First-principles data

GaAgGeSe4 (space group I-4)
functional: vdW-DF-C09
hole effective mass (harmonic mean over directions): 0.235 m₀
G_Hill: 19.81 GPa
aggregate Young's modulus Y (VRH): 50.98 GPa
stiffness matrix element C11: 53.46 GPa
stiffness matrix element C12: 27.24 GPa

B2 CuPd
functional: PBEsol
stiffness matrix element C44: 106.7 GPa
Poisson's ratio (Voigt–Reuss–Hill average): 0.370

MgHF (space group Cmmm)
functional: r2SCAN
configurational energy (Pmn21 ordering taken as zero): 4.204 meV atom⁻¹

Zn3FeLu4 (space group P4/mmm), cell parameters taken from Sc4FeZn3
functional: HSE06
calculated energy gap: 0.00 eV

ScAgZn4 (space group P63mc)
functional: HSE06
near-Fermi-level density of states (DOS, window half-width ≈ 0.4 eV): 0.406 states/eV per atom

Ni3Co5 (space group Cmmm), uniaxially strained by +0.75% along [100]
functional: r2SCAN
length of lattice vector a: 6.981 Å
b lattice parameter: 7.087 Å
lattice constant c: 3.442 Å
density: 9.180 g/cm³
mean nearest-neighbor separation: 2.445 Å
shortest center-to-vertex distance in the Ni coordination polyhedron: 2.431 Å

CoN (space group P63mc)
functional: rSCAN
remark: doubtful: it includes the strain energy of another functional's geometry
E − EZB: 55.62 meV atom⁻¹

TcTlCsFCl5 (space group P4mm)
functional: SevenNet-l3i5 (machine-learned potential)
V/N: 30.0 Å3/atom

MnBSn (space group P21/m)
functional: HSE06
remark: doubtful
calculated Eg^dir: 0.899 eV

Cd5SSe4 (space group I4/m)
functional: LDA
remark: doubtful: it includes the strain energy of another functional's geometry
heat of formation: -0.50 eV atom⁻¹

Mn6ZrGe6 (space group P6/mmm), parallel spin configuration
functional: PBEsol
V/N: 13.6 Å3/atom
measured: Mn6ZrGe6 (P6/mmm): volume = 14.27 Å³/atom (diffraction)

Ti3SbO2 (space group P-3m1), at p = 6 GPa
functional: LDA+U
near-Fermi-level density of states (DOS, window half-width ≈ 0.2 eV): 0.784 states/eV per atom

CoFeSi (space group Pnma), at p = 10 GPa
functional: HSE06
calculated energy gap: 0.00 eV

TiHf2S5Se (space group P3m1)
functional: rev-vdW-DF2
remark: doubtful: the gap is so narrow that the bands may be crossed or inverted
calculated energy gap: 0.02 eV

Mn2HfAs2 (space group I4/mmm), (110) biaxial strain, ε = -0.5%
functional: PET-OMat-S (machine-learned potential)
ΔE vs. the undeformed cell: 0.537 meV atom⁻¹
direction-averaged in-plane stress σip (positive for tension): -1.191 GPa

vanadium tetraphosphide (space group C2/c), (100) biaxial strain, ε = +0.5%
functional: PBEsol+DMFT
calculated energy gap: 0.00 eV

CdZnCu2Pt4Sc8 (space group P2/m), (001) biaxial strain, ε = -1.6%
functional: HSE06
calculated energy gap: 0.00 eV

AlAuBa (space group Pnma)
functional: r2SCAN
heat of formation: -0.62 eV atom⁻¹

Cu3Li (space group Pm-3m)
functional: PET-MAD-S 1.6 (machine-learned potential)
speed of sound (longitudinal, polycrystalline): 4.600 km s⁻¹
polycrystalline transverse sound velocity: 2.315 km s⁻¹
Debye temperature derived from elastic moduli: 341.9 K

Hg2Cd3S4Se (space group I-4m2)
functional: revTPSS
remark: doubtful: the gap is so narrow that the bands may be inverted
electron effective mass: 0.05 m₀

Pt8SeS7 (space group P1), uniaxially strained by +0.8% along [010]
functional: PBEsol
calculated energy gap: 0.18 eV

Sc4SbTe3 (space group Pmmm)
functional: PBEsol
density: 5.794 g/cm³
mean nearest-neighbor separation: 2.887 Å

Pt3NiS8 (space group R-3m)
functional: r²SCAN+D3(BJ)
density: 6.537 g/cm³
mean nearest-neighbor separation: 2.318 Å
length of lattice vector a: 6.953 Å
lattice constant c: 16.39 Å
mean distance between the sulfur site and the 3 closest atoms: 2.352 Å

Fe4UC4 (space group I4/m)
functional: PBEsol+SOC
remark: doubtful: a missing or small moment may come from starting with too little spin, or none
net spin moment: 0.00 Bohr magnetons per atom

GaNaCl3Br (space group Cc)
functional: r2SCAN
V/N: 30.0 Å3/atom

germanium (space group P43212), (100) biaxial strain, ε = +1.5%
functional: GFN1-xTB (tight binding)
V/N: 22.9 Å3/atom
measured: unstrained Ge (P43212): volume = 20.45 Å³/atom (diffraction)

Pt8Zr (space group I4/mmm)
functional: EAM (force field)
V/N: 16.0 Å3/atom

ZnHg2MgTe4 (space group P-4m2), uniaxially strained by +0.5% along [001]
functional: PBEsol
hole effective mass (harmonic mean over directions): 0.085 m₀
ΔE vs. the undeformed cell: 0.065 meV atom⁻¹
uniaxial stress σ (positive in tension): 0.130 GPa

Mo4WNb5 (space group P4/mmm)
functional: PET-OMat-S (machine-learned potential)
heat of formation: -0.08 eV atom⁻¹

vacancy-ordered double perovskite potassium hexachlorostannate (space group Fm-3m), (001) biaxial strain, ε = +1%
functional: r2SCAN
ΔE vs. the undeformed cell: 0.226 meV atom⁻¹
direction-averaged in-plane stress σip (positive for tension): 0.220 GPa

ZnPt2CaGe (space group P4/nmm)
functional: PET-OMat-S (machine-learned potential)
V/N: 18.9 Å3/atom

Al2ZnSe2S2 (space group P-4)
functional: r2SCAN
electron effective mass: 0.30 m₀